Computed values

We ran PBEsol on InZnZr2 [No. 69] and found that its atomic volume is 19.6 Å³/atom. We ran HSE06 on a gallium atom occupying an aluminum lattice site (Ga_Al) in AlNb5 [No. 12] (1 out of 4) and found that its ΔE_sub is -0.14 eV. When the (110) surface plane of MoPdTi2 [No. 225] (11.0 Å thick film) is calculated with HSE06, the DOS within ~0.2 eV of E_F is 0.516 states/eV per atom. When AgCo2Cu [No. 160] is calculated with vdW-DF-cx (remark: doubtful: it includes the strain energy of another functional's geometry), the enthalpy of formation is 0.22 eV per atom. When CsHg2Se3TeTl [No. 1] is calculated with HSE06, the absorption edge at α = 10 μm⁻¹ is 2.529 eV, the power reflection coefficient at 589 nm is 24.17 %, the refractive index at 589 nm is 2.934, the 589 nm extinction coefficient is 0.021, the refractive index at 193 nm is 1.685 and the 193 nm extinction coefficient is 1.331. When the (10-10) surface plane of Ag3Ca4Rh [No. 166] (5.8 Å thick film) is calculated with HSE06, the DOS within ~0.2 eV of E_F is 0.425 states/eV per atom. When the (110) surface of ZrSnS4 [Imma] (5.1 Å film) is calculated with PBEsol, the E_vac − E_CBM is 4.84 eV. We ran SevenNet-0 (machine-learned potential) on AlCu3Ni4 [No. 139] and found that its atomic volume is 11.4 Å³/atom. We ran PBEsol on I substituting for Te in RbK2TeH [P4/mmm] (1 in 8) and found that its computed widest band gap in the vicinity of the Fermi level is 2.636 eV and its computed energy of the lowest unoccupied state relative to the highest occupied state is 0.000 eV. When a neutral magnesium antisite on the aluminum site (Mg_Al) (12-fold site) in Al5Mg7Sr [No. 8] (simulation box of 26 atoms) is calculated with r²SCAN, the average outward relaxation of the first-neighbor shell around the defect is 0.038 Å and the largest displacement of a host atom is 0.064 Å. When the (100) surface plane of La5PSb4 [No. 139] (9.0 Å thick film) is calculated with r²SCAN+D4 (remark: doubtful: the gap is so narrow that the bands may be crossed or inverted), the computed energy band gap is 0.10 eV. When the (100) surface plane of Ag4Al5 [No. 2] (16.1 Å thick film) is calculated with MACE-MPA-0 (machine-learned potential), the specific surface energy is 0.83 J m⁻². When the (110) surface plane of InNiPdY [No. 216] (7.0 Å thick film) is calculated with r²SCAN, the mean nearest-neighbour distance is 2.712 Å, the separation of the film's two opposite outermost atomic planes is 4.870 Å and the shortest interatomic distance is 2.606 Å. When a neutral vacant boron site (Va_B) in BInIr3 [No. 221] (40-atom host supercell, chemical potentials taken from the elemental phases) is calculated with PBEsol, the formation enthalpy is 0.17 eV. When the (110) surface plane of AlMn2Si [No. 123] (4.1 Å thick film) is calculated with r²SCAN+rVV10, the workfunction is 4.62 eV. When a sheet of Ga3In3STe5 [No. 8] (layer number N = 1) is calculated with HISS, the electron effective mass m* is 0.30 m₀. We ran r²SCAN+rVV10 on a silicon atom occupying a carbon lattice site (Si_C) in a sheet of CoC4N2H4Cl2 (1 out of 8) and found that its net spin magnetic moment per cell is 4 μ_B and its highest spin moment of any atom is 2.544 μ_B. When an yttrium atom occupying a hafnium lattice site (Y_Hf) in C4Hf3V [No. 221] (1 out of 12) is calculated with HSE06, the ΔE_sub is 2.23 eV. When Zn substituting for Ga in chalcopyrite AgGaSe2 [I-42d] (1 in 10) is calculated with r²SCAN, the computed widest band gap in the vicinity of the Fermi level is 0.873 eV and the computed energy of the lowest unoccupied state relative to the highest occupied state is 0.000 eV. As measured, undoped AgGaSe2 (I-42d) has a band gap of 1.7 eV (optical absorption edge). We ran r²SCAN+SOC on the (110) surface plane of Mg4Sr [No. 87] (15.2 Å thick film) and found that its workfunction is 3.76 eV. We ran GW (G0W0@r²SCAN) on a neutral Zn-on-Cd antisite in Cd3ZnSe4 [P-43m] (32-atom cell) and found that its computed widest band gap in the vicinity of the Fermi level is 1.413 eV and its computed energy of the lowest unoccupied state relative to the highest occupied state is 1.413 eV. We ran GAM on the (11-20) surface of ZnMoF6 [R-3] (13.0 Å film) and found that its net spin moment is 0.25 Bohr magnetons per atom. When Ta2Re5 [C2/m] is calculated with r²SCAN, the atomic volume is 15.6 Å³/atom. When a rhodium atom occupying a tantalum lattice site (Rh_Ta) in ferroelectric LiO3Ta [No. 161] (1 out of 8) is calculated with r²SCAN, the net spin magnetic moment per cell is 2 μ_B and the highest spin moment of any atom is 1.028 μ_B. When the (101) surface plane of CoIr5Rh4 [No. 123] (10.6 Å thick film) is calculated with PBEsol, the workfunction is 4.86 eV. We ran HSE03 on a lithium atom occupying a magnesium lattice site (Li_Mg) in antiperovskite CCo3Mg [No. 221] (1 out of 8) (remark: doubtful) and found that its net spin magnetic moment per cell is 44.45 μ_B. When AgAlZr2 [No. 139] is calculated with MACE-MPA-0 (machine-learned potential), the bulk modulus is 109 GPa. When the (010) surface of Pt5Sn [Cmmm] (11.9 Å film) is calculated with HSE06, the workfunction is 5.49 eV. We ran PBEsol on BaRhPtIn2 [P4/nmm] and found that its enthalpy of formation is -0.54 eV per atom. We ran HSE06 on Al2NiPd3Zr2 [No. 156] (remark: doubtful: it includes the strain energy of another functional's geometry) and found that its enthalpy of formation is -0.89 eV per atom. We ran LDA on MgNiO4Zn2 [No. 65] (remark: doubtful: it includes the strain energy of another functional's geometry) and found that its mixing enthalpy with respect to Cmmm Mg3NiO4 and Cmmm Zn3NiO4 is 0.751 meV per atom. We ran r²SCAN on Cs3RbAu2P2 [Pm] and found that its atomic volume is 34.3 Å³/atom.